Relaxed structures from a DFT study of Pd on Ta's site in Ta3N5 (Cmcm)

They can include metastable forms and reference structures, such as a clean host or a free molecule. Learned potentials proposed many of the starting structures, and made any amorphous part.

A periodic cell (N100PdTa59, atomic moments summing to 0.7 μB), relaxed in r2SCAN with forces of up to 0.30 eV/Å left:
160
Lattice="5.8084 -5.1308 10.2984 5.8084 -5.1308 -10.2984 13.553 5.1308 0" pbc="T T T"
Ta 15.477 -1.366 -9.661
N 13.545 -1.976 -9.539
N 5.785 -4.972 -8.459
Ta 9.675 -3.082 -7.722
Ta 13.546 -3.108 -7.719
N 11.606 -2.409 -7.72
N 15.458 -2.413 -7.72
N 19.345 -0.075 -7.244
N 13.548 -4.651 -6.379
N 9.673 -4.634 -6.382
N 15.484 0.503 -6.371
N 9.69 -1.982 -5.861
N 13.547 -1.975 -5.903
N 17.411 -1.971 -5.934
N 21.297 -1.967 -5.936
Ta 9.668 -6.49 -5.789
Ta 7.742 -1.398 -5.789
Ta 11.618 -1.37 -5.755
Ta 15.487 -1.362 -5.781
Ta 19.353 -1.332 -5.792
N 5.797 -2.104 -5.717
Ta 9.697 -3.753 -4.533
Ta 13.562 -3.758 -4.54
Ta 17.428 -3.76 -4.548
Ta 15.468 1.37 -4.518
N 11.631 -3.163 -4.373
N 15.491 -3.156 -4.396
N 19.353 -3.144 -4.424
Ta 5.803 -3.64 -4.297
N 3.827 -3.184 -4.328
N 7.773 -3.186 -4.34
N 13.533 1.995 -4.337
N 19.342 -0.429 -3.99
N 9.688 -5.613 -3.94
N 13.578 -5.612 -3.934
N 7.786 -0.489 -3.909
N 11.628 -0.482 -3.913
N 15.454 -0.485 -3.926
N 11.61 -7.795 -2.571
Ta 9.596 -7.115 -2.592
Ta 13.631 -7.122 -2.585
N 5.806 -2.662 -2.552
N 9.704 -2.687 -2.557
N 13.563 -2.712 -2.572
N 17.419 -2.694 -2.593
N 21.256 -2.67 -2.601
Ta 3.805 -1.985 -2.55
Ta 7.811 -1.996 -2.557
Ta 11.642 -2.022 -2.563
Ta 15.487 -2.017 -2.583
Ta 19.33 -1.979 -2.608
N 11.61 2.452 -2.551
Ta 13.524 3.164 -2.575
N 15.449 2.473 -2.536
N 9.601 -5.61 -1.241
N 13.621 -5.614 -1.239
N 17.435 -5.612 -1.228
N 21.258 -5.617 -1.214
N 3.884 -0.485 -1.201
N 7.769 -0.483 -1.209
N 11.628 -0.494 -1.223
N 15.486 -0.486 -1.23
N 19.341 -0.463 -1.24
Ta 11.606 -8.737 -0.839
N 9.63 -8.317 -0.804
N 13.582 -8.319 -0.798
N 3.873 -3.168 -0.76
N 7.744 -3.164 -0.757
N 11.623 -3.182 -0.757
N 15.493 -3.159 -0.763
N 19.339 -3.14 -0.796
N 9.671 1.968 -0.761
N 13.542 1.967 -0.731
Ta 5.811 -3.757 -0.578
Ta 9.68 -3.782 -0.615
Ta 13.562 -3.782 -0.622
Ta 17.422 -3.763 -0.62
Ta 21.264 -3.76 -0.618
Ta 7.742 1.37 -0.607
Ta 11.583 1.351 -0.605
Ta 15.507 1.351 -0.604
N 11.606 -7.166 0.524
Ta 9.657 -6.517 0.643
Ta 13.558 -6.518 0.644
Ta 17.426 -6.498 0.612
Ta 3.872 -1.362 0.646
Ta 7.753 -1.37 0.632
Ta 11.615 -1.39 0.621
Ta 15.488 -1.387 0.616
Ta 19.349 -1.376 0.595
Ta 13.545 3.617 0.576
N 15.505 -7.116 0.717
N 21.263 -1.986 0.715
N 5.813 -1.969 0.767
N 9.682 -1.985 0.768
N 13.555 -1.978 0.769
N 17.425 -1.983 0.763
N 11.586 3.137 0.777
N 15.504 3.145 0.78
N 5.806 -4.653 1.232
N 9.696 -4.66 1.223
N 13.538 -4.659 1.221
N 17.431 -4.648 1.227
N 21.289 -4.635 1.235
N 3.865 0.495 1.242
N 7.736 0.481 1.233
N 11.558 0.457 1.219
N 15.531 0.46 1.219
N 13.545 2.449 2.528
N 9.576 -7.368 2.574
N 13.634 -7.38 2.573
Pd 11.605 -7.34 2.561
Ta 5.803 -3.11 2.575
Ta 9.683 -3.127 2.579
Ta 13.549 -3.126 2.578
Ta 17.422 -3.117 2.58
Ta 21.285 -3.087 2.578
N 11.617 -2.45 2.577
N 3.892 -2.417 2.578
N 7.748 -2.438 2.578
N 15.493 -2.446 2.579
N 19.359 -2.404 2.588
Ta 11.609 1.985 2.584
Ta 15.473 1.987 2.584
N 5.804 -4.653 3.934
N 9.7 -4.664 3.932
N 13.527 -4.663 3.932
N 17.43 -4.647 3.936
N 11.569 0.461 3.927
N 15.524 0.464 3.929
N 5.811 -1.973 4.391
N 9.681 -1.982 4.388
N 13.554 -1.977 4.385
N 17.423 -1.979 4.399
N 21.27 -1.981 4.445
Ta 9.666 -6.528 4.512
Ta 7.751 -1.37 4.525
Ta 11.614 -1.385 4.538
Ta 15.485 -1.382 4.543
Ta 19.35 -1.377 4.553
Ta 5.8 -3.744 5.729
Ta 15.475 1.373 5.748
Ta 9.681 -3.782 5.766
Ta 13.555 -3.786 5.772
Ta 17.415 -3.765 5.779
N 3.865 -3.158 5.913
N 7.74 -3.166 5.918
N 11.62 -3.176 5.91
N 15.489 -3.162 5.917
N 9.629 -5.613 6.392
N 11.64 -0.483 6.372
N 15.472 -0.475 6.378
N 19.336 -0.454 6.412
N 9.705 -2.685 7.712
N 13.559 -2.705 7.721
Ta 11.644 -2.011 7.715
Ta 15.481 -2.004 7.731
N 19.343 -0.435 9.229
N 11.628 -3.162 9.523
Ta 9.696 -3.756 9.691

A periodic cell (N100PdTa59, charge +2, atomic moments summing to 0.7 μB), relaxed in r2SCAN with forces of up to 0.28 eV/Å left:
160
Lattice="5.8084 -5.1308 10.2984 5.8084 -5.1308 -10.2984 13.553 5.1308 0" pbc="T T T"
Ta 15.465 -1.347 -9.665
N 13.545 -1.965 -9.541
N 5.81 -4.955 -8.311
Ta 9.678 -3.067 -7.725
Ta 13.537 -3.103 -7.725
N 11.606 -2.393 -7.725
N 15.457 -2.416 -7.725
N 5.813 -4.988 -7.135
N 9.678 -4.624 -6.391
N 13.543 -4.642 -6.383
N 15.484 0.516 -6.376
N 9.696 -1.973 -5.864
N 13.544 -1.964 -5.909
N 17.397 -1.952 -5.946
N 21.32 -1.95 -5.947
Ta 9.696 -6.474 -5.795
Ta 7.751 -1.379 -5.793
Ta 11.618 -1.354 -5.76
Ta 15.465 -1.346 -5.785
N 5.799 -2.069 -5.691
Ta 19.355 -1.617 -5.689
Ta 13.548 -3.753 -4.544
Ta 17.374 -3.787 -4.534
Ta 9.697 -3.741 -4.54
Ta 15.469 1.382 -4.523
N 11.631 -3.15 -4.378
N 15.483 -3.152 -4.403
N 19.36 -3.17 -4.445
Ta 5.805 -3.593 -4.28
N 3.828 -3.182 -4.328
N 7.774 -3.182 -4.347
N 13.538 2.018 -4.333
N 19.347 -0.426 -4.129
N 9.703 -5.605 -3.952
N 13.584 -5.604 -3.941
N 7.812 -0.473 -3.912
N 11.637 -0.469 -3.916
N 15.441 -0.477 -3.935
N 11.617 -7.778 -2.592
Ta 9.602 -7.09 -2.596
Ta 13.641 -7.107 -2.59
N 9.712 -2.678 -2.565
N 13.569 -2.7 -2.578
N 17.431 -2.67 -2.614
N 5.809 -2.641 -2.563
N 21.255 -2.641 -2.624
Ta 3.792 -1.957 -2.556
Ta 7.834 -1.975 -2.561
Ta 11.651 -2.012 -2.575
Ta 15.489 -2.003 -2.59
Ta 19.333 -1.941 -2.562
Ta 13.525 3.191 -2.587
N 11.622 2.461 -2.535
N 15.445 2.49 -2.526
N 19.346 -0.439 -1.272
N 9.608 -5.599 -1.243
N 13.624 -5.604 -1.24
N 17.445 -5.6 -1.235
N 21.249 -5.608 -1.217
N 3.896 -0.474 -1.199
N 7.776 -0.473 -1.211
N 11.624 -0.484 -1.228
N 15.508 -0.476 -1.237
Ta 11.614 -8.724 -0.875
N 9.636 -8.314 -0.823
N 13.583 -8.314 -0.806
N 3.885 -3.157 -0.763
N 7.753 -3.153 -0.766
N 11.63 -3.162 -0.76
N 15.501 -3.143 -0.769
N 19.346 -3.113 -0.819
N 9.673 1.978 -0.749
N 13.551 1.961 -0.701
Ta 9.69 -3.767 -0.617
Ta 13.566 -3.771 -0.626
Ta 17.422 -3.755 -0.627
Ta 21.278 -3.75 -0.627
Ta 5.827 -3.73 -0.575
Ta 11.564 1.344 -0.618
Ta 15.545 1.347 -0.615
Ta 7.739 1.377 -0.607
N 11.608 -7.196 0.533
Ta 13.548 3.508 0.542
Ta 9.663 -6.511 0.637
Ta 13.56 -6.51 0.641
Ta 17.427 -6.485 0.609
Ta 7.766 -1.36 0.63
Ta 11.625 -1.387 0.622
Ta 15.496 -1.384 0.617
Ta 19.355 -1.37 0.603
Ta 3.89 -1.343 0.644
N 15.505 -7.104 0.713
N 21.269 -1.976 0.704
N 5.824 -1.967 0.762
N 9.691 -1.975 0.765
N 13.565 -1.965 0.765
N 17.433 -1.971 0.754
N 11.588 3.177 0.794
N 15.515 3.181 0.796
N 9.712 -4.654 1.218
N 5.821 -4.646 1.215
N 13.535 -4.649 1.217
N 17.435 -4.631 1.216
N 21.291 -4.616 1.225
N 3.872 0.508 1.24
N 7.734 0.489 1.231
N 11.565 0.472 1.215
N 15.543 0.475 1.213
N 9.581 -7.363 2.573
N 13.635 -7.37 2.573
Pd 11.608 -7.328 2.571
Ta 5.824 -3.111 2.574
Ta 9.692 -3.121 2.573
Ta 13.556 -3.119 2.573
Ta 17.43 -3.106 2.574
Ta 21.292 -3.073 2.574
N 3.906 -2.425 2.574
N 7.759 -2.434 2.573
N 11.628 -2.434 2.574
N 15.502 -2.43 2.573
N 19.366 -2.376 2.573
Ta 11.58 1.988 2.574
Ta 15.515 1.991 2.573
N 13.55 2.522 2.57
N 9.71 -4.653 3.929
N 5.82 -4.647 3.93
N 13.537 -4.648 3.93
N 17.436 -4.631 3.932
N 11.567 0.473 3.933
N 15.54 0.475 3.934
N 5.824 -1.969 4.386
N 9.691 -1.975 4.38
N 13.565 -1.965 4.381
N 17.433 -1.971 4.393
N 21.27 -1.976 4.442
Ta 9.662 -6.511 4.509
Ta 7.767 -1.36 4.518
Ta 11.625 -1.387 4.526
Ta 15.495 -1.385 4.531
Ta 19.355 -1.37 4.544
Ta 5.827 -3.73 5.722
Ta 9.691 -3.767 5.763
Ta 13.566 -3.771 5.772
Ta 17.424 -3.755 5.775
Ta 15.544 1.347 5.761
N 3.884 -3.158 5.909
N 7.754 -3.154 5.912
N 11.631 -3.161 5.907
N 15.502 -3.143 5.917
N 9.612 -5.598 6.388
N 11.623 -0.483 6.375
N 15.507 -0.476 6.384
N 19.345 -0.44 6.419
N 9.712 -2.676 7.712
N 13.568 -2.701 7.724
Ta 11.651 -2.011 7.722
Ta 15.488 -2.002 7.736
N 19.347 -0.429 9.28
N 11.63 -3.15 9.525
Ta 9.697 -3.741 9.687

A periodic cell (N100PdTa59, charge -4, atomic moments summing to 0.9 μB), relaxed in r2SCAN:
160
Lattice="5.8084 -5.1308 10.2984 5.8084 -5.1308 -10.2984 13.553 5.1308 0" pbc="T T T"
Ta 15.498 -1.34 -9.68
N 13.57 -1.965 -9.546
N 5.807 -4.699 -9.143
Ta 13.571 -3.093 -7.724
Ta 9.713 -3.047 -7.725
N 11.649 -2.376 -7.725
N 15.496 -2.418 -7.724
N 9.662 -4.629 -6.384
N 13.552 -4.638 -6.381
N 15.509 0.5 -6.383
N 5.808 -4.7 -6.305
N 13.57 -1.966 -5.903
N 17.42 -1.982 -5.902
N 21.305 -1.979 -5.903
Ta 9.679 -6.473 -5.768
N 9.731 -1.983 -5.844
Ta 7.709 -1.394 -5.834
Ta 15.498 -1.339 -5.768
Ta 11.622 -1.364 -5.75
Ta 19.363 -1.37 -5.727
Ta 5.808 -3.784 -4.59
Ta 13.561 -3.757 -4.534
Ta 17.422 -3.763 -4.535
Ta 9.681 -3.738 -4.542
Ta 15.49 1.398 -4.542
N 7.744 -3.15 -4.396
N 11.635 -3.165 -4.37
N 15.492 -3.163 -4.385
N 19.362 -3.197 -4.372
N 3.874 -3.149 -4.396
N 13.536 1.963 -4.379
N 9.699 -5.606 -3.935
N 13.555 -5.606 -3.931
N 7.807 -0.471 -3.903
N 11.63 -0.476 -3.911
N 15.479 -0.477 -3.927
N 19.363 -0.487 -3.864
N 11.619 -7.788 -2.601
Ta 9.693 -7.132 -2.561
Ta 13.552 -7.137 -2.555
N 9.683 -2.694 -2.58
N 13.559 -2.687 -2.577
N 17.416 -2.703 -2.579
N 21.3 -2.705 -2.574
Ta 3.885 -2.001 -2.589
Ta 7.744 -2.006 -2.595
Ta 11.619 -2.027 -2.566
Ta 15.488 -2.011 -2.582
Ta 19.362 -2.026 -2.585
N 11.608 2.428 -2.571
N 15.493 2.425 -2.576
Ta 13.553 3.105 -2.564
N 5.811 -2.658 -2.549
N 9.616 -5.6 -1.249
N 13.616 -5.602 -1.247
N 17.439 -5.607 -1.239
N 21.289 -5.608 -1.222
N 3.89 -0.476 -1.216
N 7.749 -0.475 -1.22
N 11.609 -0.485 -1.224
N 15.503 -0.479 -1.228
N 19.342 -0.473 -1.223
N 9.682 -8.28 -0.754
N 13.552 -8.281 -0.754
N 3.874 -3.159 -0.758
N 7.746 -3.151 -0.754
N 11.617 -3.169 -0.762
N 15.485 -3.154 -0.764
N 19.344 -3.169 -0.77
N 13.554 1.934 -0.778
N 9.684 1.968 -0.764
Ta 11.616 -8.914 -0.56
Ta 5.808 -3.751 -0.63
Ta 9.67 -3.786 -0.622
Ta 13.559 -3.789 -0.619
Ta 17.421 -3.758 -0.621
Ta 21.298 -3.733 -0.608
Ta 7.752 1.374 -0.617
Ta 11.613 1.368 -0.615
Ta 15.503 1.376 -0.621
N 11.616 -6.99 0.641
Ta 17.431 -6.495 0.601
Ta 7.748 -1.362 0.615
Ta 11.614 -1.369 0.617
Ta 15.481 -1.363 0.613
Ta 19.355 -1.357 0.605
Ta 3.871 -1.342 0.619
Ta 13.555 3.761 0.577
N 15.539 -7.114 0.693
Ta 9.714 -6.522 0.682
Ta 13.518 -6.525 0.684
N 21.247 -1.985 0.691
N 5.807 -1.952 0.762
N 17.412 -1.973 0.755
N 9.68 -1.945 0.763
N 13.551 -1.947 0.763
N 11.613 3.149 0.752
N 15.498 3.153 0.753
N 5.807 -4.635 1.226
N 9.687 -4.622 1.219
N 13.545 -4.624 1.22
N 17.423 -4.643 1.225
N 21.317 -4.63 1.232
N 3.855 0.502 1.234
N 7.742 0.493 1.23
N 11.613 0.483 1.229
N 15.494 0.485 1.227
Pd 11.609 -8.42 2.575
N 9.462 -7.272 2.574
N 13.768 -7.279 2.574
Ta 5.798 -3.104 2.574
Ta 9.676 -3.112 2.574
Ta 13.545 -3.112 2.574
Ta 17.413 -3.105 2.574
Ta 21.264 -3.048 2.574
N 3.873 -2.425 2.574
N 7.743 -2.423 2.574
N 11.615 -2.42 2.574
N 15.485 -2.426 2.574
N 19.331 -2.383 2.574
Ta 11.63 2.028 2.574
Ta 15.478 2.03 2.574
N 13.554 2.682 2.574
N 5.807 -4.635 3.923
N 9.687 -4.622 3.929
N 13.547 -4.624 3.929
N 17.425 -4.643 3.924
N 11.614 0.483 3.92
N 15.494 0.485 3.921
N 5.807 -1.952 4.386
N 17.411 -1.973 4.394
N 9.68 -1.945 4.385
N 13.551 -1.947 4.386
N 11.616 -6.991 4.505
Ta 9.715 -6.523 4.465
N 21.247 -1.986 4.457
Ta 7.747 -1.362 4.534
Ta 11.613 -1.369 4.532
Ta 15.481 -1.363 4.537
Ta 19.355 -1.357 4.545
Ta 5.809 -3.751 5.778
Ta 9.671 -3.787 5.77
Ta 13.56 -3.789 5.767
Ta 17.422 -3.758 5.769
Ta 15.504 1.375 5.769
N 3.874 -3.159 5.907
N 7.746 -3.151 5.903
N 11.618 -3.169 5.911
N 15.486 -3.154 5.913
N 9.617 -5.601 6.396
N 11.608 -0.485 6.373
N 15.502 -0.479 6.377
N 19.341 -0.473 6.372
N 9.682 -2.694 7.729
N 13.559 -2.687 7.726
Ta 11.619 -2.027 7.715
Ta 15.488 -2.011 7.731
N 19.364 -0.487 9.013
N 11.635 -3.165 9.518
Ta 9.68 -3.738 9.69

A periodic cell (N100PdTa59, charge -5), relaxed in r2SCAN:
160
Lattice="5.8084 -5.1308 10.2984 5.8084 -5.1308 -10.2984 13.553 5.1308 0" pbc="T T T"
Ta 15.495 -1.348 -9.676
N 13.562 -1.967 -9.541
N 5.842 -4.697 -9.117
Pd 6.978 -3.581 -7.703
Ta 13.557 -3.099 -7.724
Ta 9.661 -3.027 -7.724
N 11.628 -2.412 -7.724
N 15.492 -2.424 -7.724
N 9.703 -4.643 -6.375
N 13.558 -4.642 -6.384
N 15.503 0.488 -6.384
N 5.817 -4.702 -6.335
N 13.561 -1.967 -5.906
N 17.42 -1.981 -5.908
N 21.309 -1.969 -5.909
Ta 9.694 -6.477 -5.768
N 9.721 -2.025 -5.835
Ta 7.677 -1.429 -5.793
Ta 15.494 -1.348 -5.771
Ta 11.606 -1.385 -5.746
Ta 19.367 -1.372 -5.74
Ta 5.816 -3.764 -4.658
Ta 9.694 -3.76 -4.526
Ta 13.566 -3.761 -4.537
Ta 17.427 -3.766 -4.536
Ta 15.49 1.39 -4.539
N 3.869 -3.17 -4.393
N 11.643 -3.173 -4.363
N 15.497 -3.167 -4.389
N 19.364 -3.188 -4.381
N 13.535 1.961 -4.378
N 7.756 -3.176 -4.348
N 9.707 -5.627 -3.931
N 13.561 -5.61 -3.943
N 7.852 -0.471 -3.868
N 11.619 -0.486 -3.913
N 15.482 -0.483 -3.929
N 19.332 -0.481 -3.887
N 11.621 -7.782 -2.612
Ta 13.561 -7.151 -2.572
N 9.696 -2.708 -2.569
N 13.567 -2.678 -2.587
N 17.421 -2.709 -2.581
N 21.294 -2.713 -2.576
Ta 3.891 -2.012 -2.6
Ta 7.753 -2.02 -2.579
Ta 11.625 -2.035 -2.558
Ta 15.491 -2.013 -2.579
Ta 19.361 -2.014 -2.594
N 11.612 2.42 -2.568
N 15.486 2.417 -2.573
Ta 13.552 3.114 -2.554
Ta 9.699 -7.144 -2.548
N 5.812 -2.648 -2.534
N 9.583 -5.607 -1.255
N 13.659 -5.6 -1.282
N 17.429 -5.617 -1.236
N 21.291 -5.613 -1.22
N 3.899 -0.495 -1.217
N 7.756 -0.479 -1.206
N 11.615 -0.487 -1.225
N 15.506 -0.48 -1.229
N 19.357 -0.48 -1.223
N 9.676 -8.3 -0.754
N 13.564 -8.303 -0.799
N 3.875 -3.175 -0.758
N 11.626 -3.178 -0.761
N 15.494 -3.152 -0.763
N 19.343 -3.17 -0.77
N 13.555 1.943 -0.767
N 9.689 1.966 -0.759
N 7.754 -3.16 -0.743
Ta 5.813 -3.755 -0.632
Ta 9.675 -3.807 -0.623
Ta 13.57 -3.806 -0.62
Ta 17.425 -3.768 -0.619
Ta 21.296 -3.741 -0.611
Ta 7.757 1.369 -0.613
Ta 11.619 1.366 -0.613
Ta 15.508 1.374 -0.622
Ta 11.624 -8.895 -0.5
N 11.598 -6.934 0.501
Ta 13.486 -6.556 0.639
Ta 17.415 -6.515 0.598
Ta 7.759 -1.37 0.621
Ta 11.626 -1.377 0.618
Ta 15.481 -1.368 0.616
Ta 19.36 -1.371 0.61
Ta 3.886 -1.345 0.619
Ta 13.561 3.764 0.593
N 15.531 -7.155 0.685
Ta 9.728 -6.54 0.714
N 21.253 -2 0.711
N 5.817 -1.966 0.763
N 9.688 -1.95 0.769
N 17.418 -1.983 0.76
N 13.558 -1.93 0.758
N 11.613 3.153 0.76
N 15.502 3.16 0.759
N 17.415 -4.659 1.225
N 5.81 -4.647 1.226
N 9.7 -4.632 1.223
N 13.529 -4.607 1.196
N 21.311 -4.642 1.234
N 3.89 0.489 1.227
N 7.748 0.489 1.235
N 11.611 0.479 1.228
N 15.502 0.483 1.227
N 9.546 -7.357 2.575
N 13.807 -6.942 2.571
Ta 5.805 -3.117 2.574
Ta 9.688 -3.118 2.574
Ta 13.547 -3.142 2.575
Ta 17.418 -3.119 2.574
Ta 21.297 -3.059 2.575
N 3.881 -2.439 2.575
N 7.75 -2.436 2.575
N 11.625 -2.423 2.574
N 15.486 -2.438 2.575
N 19.341 -2.407 2.575
Ta 11.628 2.022 2.574
Ta 15.486 2.026 2.574
N 13.556 2.665 2.575
N 17.415 -4.66 3.924
N 5.809 -4.647 3.924
N 9.697 -4.631 3.927
N 11.612 0.479 3.921
N 15.503 0.483 3.923
N 13.529 -4.608 3.951
Ta 9.726 -6.539 4.436
N 5.816 -1.967 4.386
N 9.687 -1.95 4.38
N 17.417 -1.983 4.389
N 21.253 -2.001 4.439
N 13.558 -1.931 4.391
Ta 7.758 -1.37 4.527
Ta 11.625 -1.377 4.532
Ta 15.48 -1.369 4.534
Ta 19.359 -1.372 4.54
N 11.596 -6.929 4.655
Ta 5.814 -3.757 5.78
Ta 9.676 -3.808 5.772
Ta 13.571 -3.808 5.768
Ta 17.425 -3.768 5.767
Ta 15.509 1.373 5.771
N 3.876 -3.176 5.908
N 7.754 -3.159 5.893
N 11.627 -3.18 5.911
N 15.494 -3.152 5.913
N 9.579 -5.607 6.405
N 11.615 -0.488 6.374
N 15.505 -0.48 6.379
N 19.358 -0.481 6.373
N 9.695 -2.707 7.718
N 13.567 -2.679 7.736
Ta 11.626 -2.035 7.708
Ta 15.491 -2.014 7.729
N 19.326 -0.482 9.035
N 11.643 -3.174 9.513
Ta 9.694 -3.758 9.676

A periodic cell (N50PdTa29, charge -3), relaxed in r2SCAN with forces of up to 0.18 eV/Å left:
80
Lattice="0 -10.2616 0 0 0 10.2984 -9.6807 -5.1308 0" pbc="T T T"
N 0 -7.031 0.528
Ta -7.74 -11.673 0.642
Ta -3.86 -11.66 0.617
Ta -9.679 -6.509 0.623
Ta -5.813 -6.53 0.62
N -5.777 -12.294 0.725
N -3.905 -7.161 0.718
Ta -1.936 -6.544 0.652
N -7.738 -7.14 0.77
N -1.943 -1.999 0.776
N -9.678 -14.979 1.159
N -7.722 -9.811 1.232
N -3.882 -9.808 1.241
N -5.81 -4.678 1.241
N -1.976 -4.676 1.229
N -7.652 -12.521 2.58
Ta -7.763 -8.275 2.579
Ta -3.883 -8.25 2.581
N -5.8 -7.593 2.581
N -2.037 -7.379 2.579
Pd -0.006 -7.314 2.579
Ta -5.817 -3.11 2.579
Ta -1.942 -3.141 2.579
N -3.883 -2.454 2.58
N -0.004 -2.528 2.582
N -7.718 -9.811 3.932
N -3.881 -9.808 3.922
N -5.81 -4.678 3.922
N -1.971 -4.678 3.934
N -0.003 -9.854 4.006
N -5.778 -12.294 4.435
N -3.908 -7.162 4.442
N -7.739 -7.14 4.388
N -1.945 -2.003 4.387
Ta -7.742 -11.672 4.525
Ta -3.863 -11.659 4.549
Ta -5.816 -6.528 4.547
Ta -1.94 -6.538 4.521
Ta -0.001 -1.384 4.546
N -0.002 -7.034 4.629
Ta -0.003 -8.985 5.699
Ta -7.746 -8.947 5.776
Ta -3.876 -8.919 5.778
Ta -5.812 -3.791 5.774
Ta -1.942 -3.818 5.778
N -7.732 -13.483 5.931
N -1.948 -8.356 5.935
N -5.817 -8.329 5.929
N 0 -3.252 5.916
N -3.865 -3.196 5.926
N -7.675 -10.777 6.394
N -3.874 -10.783 6.382
N -9.679 -5.688 6.425
N -5.805 -5.653 6.382
N -2.008 -5.647 6.393
N -5.793 -13.018 7.731
N -9.677 -12.912 7.732
Ta -7.752 -12.328 7.733
N -7.74 -7.879 7.732
N -3.887 -7.889 7.731
Ta -9.672 -7.213 7.73
Ta -5.801 -7.2 7.733
Ta -1.899 -7.2 7.737
N -1.941 -2.745 7.73
Ta -3.859 -2.067 7.731
N 0 -0.56 9.039
N -7.668 -10.778 9.065
N -3.872 -10.784 9.076
N -5.804 -5.653 9.078
N -2.003 -5.646 9.062
N -7.733 -13.484 9.532
N -1.949 -8.353 9.531
N -5.818 -8.33 9.537
N -0.002 -3.252 9.547
N -3.864 -3.196 9.537
Ta -7.751 -8.948 9.681
Ta -3.881 -8.92 9.68
Ta -5.813 -3.79 9.685
Ta -1.944 -3.822 9.68
Ta -0.004 -8.984 9.76

A periodic cell (N100PdTa59, charge -5), relaxed in r2SCAN:
160
Lattice="5.8084 -5.1308 10.2984 5.8084 -5.1308 -10.2984 13.553 5.1308 0" pbc="T T T"
Ta 15.496 -1.347 -9.673
N 13.561 -1.968 -9.539
N 5.927 -4.678 -9.125
Ta 13.555 -3.098 -7.724
Ta 9.664 -3.035 -7.723
N 11.628 -2.406 -7.72
N 15.489 -2.423 -7.723
Pd 6.915 -3.649 -7.452
N 9.725 -4.647 -6.369
N 13.553 -4.641 -6.381
N 15.503 0.487 -6.38
N 5.572 -4.739 -6.345
N 13.56 -1.967 -5.902
N 17.408 -2.009 -5.896
N 21.304 -1.963 -5.914
Ta 9.692 -6.479 -5.764
N 9.714 -2.024 -5.843
Ta 7.668 -1.449 -5.813
Ta 11.601 -1.386 -5.75
Ta 15.49 -1.35 -5.768
Ta 19.348 -1.391 -5.737
Ta 5.804 -3.757 -4.707
Ta 9.691 -3.763 -4.521
Ta 13.561 -3.761 -4.535
Ta 17.423 -3.77 -4.533
Ta 15.487 1.389 -4.534
N 3.864 -3.168 -4.381
N 11.64 -3.169 -4.362
N 15.492 -3.175 -4.378
N 19.361 -3.19 -4.38
N 13.531 1.957 -4.374
N 7.755 -3.181 -4.339
N 9.701 -5.628 -3.925
N 13.555 -5.611 -3.942
N 7.857 -0.481 -3.878
N 11.614 -0.486 -3.913
N 15.48 -0.486 -3.927
N 19.407 -0.476 -3.897
N 11.62 -7.792 -2.604
Ta 13.559 -7.148 -2.578
N 9.695 -2.712 -2.564
N 13.563 -2.676 -2.58
N 17.427 -2.698 -2.582
N 21.297 -2.711 -2.574
Ta 3.888 -2.01 -2.595
Ta 7.745 -2.025 -2.591
Ta 11.618 -2.029 -2.559
Ta 15.494 -2.011 -2.576
Ta 19.371 -1.999 -2.599
N 11.607 2.419 -2.566
N 15.481 2.416 -2.568
Ta 9.695 -7.143 -2.542
N 5.807 -2.641 -2.526
Ta 13.547 3.112 -2.549
N 13.645 -5.586 -1.289
N 9.598 -5.613 -1.242
N 17.438 -5.614 -1.237
N 21.287 -5.61 -1.219
N 3.896 -0.486 -1.209
N 7.757 -0.478 -1.206
N 11.613 -0.483 -1.223
N 15.504 -0.479 -1.225
N 19.342 -0.475 -1.222
N 13.564 -8.283 -0.782
N 3.87 -3.168 -0.753
N 11.623 -3.171 -0.756
N 15.498 -3.152 -0.764
N 19.347 -3.163 -0.768
N 13.552 1.943 -0.763
N 9.687 1.971 -0.753
N 9.676 -8.298 -0.744
N 7.752 -3.162 -0.743
Ta 9.673 -3.804 -0.62
Ta 13.568 -3.788 -0.627
Ta 17.431 -3.764 -0.622
Ta 5.809 -3.749 -0.635
Ta 21.294 -3.74 -0.604
Ta 7.756 1.368 -0.611
Ta 11.618 1.369 -0.61
Ta 15.502 1.376 -0.619
Ta 11.623 -8.891 -0.512
N 11.611 -6.957 0.533
Ta 13.49 -6.529 0.614
Ta 17.419 -6.508 0.599
Ta 7.755 -1.368 0.617
Ta 11.622 -1.377 0.618
Ta 15.483 -1.366 0.618
Ta 19.363 -1.367 0.613
Ta 3.879 -1.345 0.622
Ta 13.565 3.785 0.599
N 15.534 -7.139 0.69
Ta 9.735 -6.54 0.719
N 21.259 -1.991 0.719
N 5.812 -1.959 0.765
N 9.684 -1.952 0.769
N 17.418 -1.979 0.761
N 13.557 -1.932 0.758
N 11.616 3.163 0.767
N 15.499 3.155 0.762
N 17.421 -4.653 1.224
N 5.811 -4.643 1.227
N 9.706 -4.634 1.229
N 13.54 -4.611 1.194
N 21.309 -4.639 1.237
N 3.861 0.495 1.234
N 7.746 0.488 1.238
N 11.605 0.48 1.23
N 15.501 0.482 1.231
N 13.774 -7.049 2.537
N 9.543 -7.351 2.584
Ta 5.803 -3.117 2.575
Ta 9.685 -3.118 2.576
Ta 13.548 -3.143 2.576
Ta 17.419 -3.117 2.574
Ta 21.298 -3.057 2.58
N 3.88 -2.438 2.576
N 7.748 -2.434 2.575
N 11.624 -2.427 2.573
N 15.485 -2.437 2.575
N 19.34 -2.404 2.575
Ta 11.624 2.018 2.575
Ta 15.483 2.026 2.576
N 13.552 2.658 2.577
N 17.414 -4.659 3.924
N 5.806 -4.648 3.926
N 9.683 -4.627 3.931
N 13.531 -4.627 3.936
N 11.612 0.47 3.922
N 15.502 0.483 3.926
Ta 9.71 -6.53 4.443
N 5.815 -1.97 4.388
N 17.413 -1.982 4.391
N 21.245 -2.005 4.445
N 9.685 -1.95 4.382
N 13.556 -1.944 4.388
Ta 7.754 -1.371 4.525
Ta 11.622 -1.382 4.533
Ta 15.477 -1.372 4.536
Ta 19.354 -1.37 4.544
N 11.579 -6.893 4.694
Ta 5.811 -3.757 5.783
Ta 9.672 -3.807 5.779
Ta 13.57 -3.82 5.759
Ta 17.423 -3.769 5.768
Ta 15.508 1.371 5.77
N 3.874 -3.176 5.911
N 7.75 -3.155 5.896
N 11.626 -3.191 5.915
N 15.49 -3.152 5.913
N 9.556 -5.601 6.416
N 11.615 -0.495 6.375
N 15.497 -0.481 6.381
N 19.356 -0.481 6.375
N 9.69 -2.7 7.721
N 13.566 -2.687 7.736
Ta 11.628 -2.039 7.709
Ta 15.486 -2.015 7.732
N 19.313 -0.485 9.036
N 11.639 -3.174 9.517
Ta 9.689 -3.75 9.687
